With GGA-PBEsol, we obtain for Cd2MgS3 (P3m1, trigonal) (+3.6% (0001) biaxial strain) a lowest optical-branch frequency at the BZ center (negative for an imaginary mode) of 39.82 cm⁻¹, a Tr(κL)/3 at room temperature of 10.13 W m-1 K-1, a κ_lat ⊥ c at room temperature of 11.60 W m-1 K-1, a κL,c(300 K) of 7.204 W m-1 K-1 and an average lattice thermal conductivity of the isotopically pure crystal at room temperature of 10.44 W m-1 K-1.

When Ge (Fd-3m) is measured, the volume is 22.63 Å³/atom (298 K, diffraction). With PET-OMAD-S (machine-learned potential), we obtain for Ge (Pbam) a mean atomic volume of 24 A^3/atom.